Simulation summary

Compound & Space group & Functional & Atomic volume [Å³ per atom] & measured \\
\hline
B2 ScRh & Pm$\bar{3}$m & PBE & 16.8 & volume = 16.45 Å³/atom (diffraction) \\
pyrochlore KOs$_{2}$O$_{6}$ & - & LDA & 13.9 & volume = 14.25 Å³/atom (diffraction) \\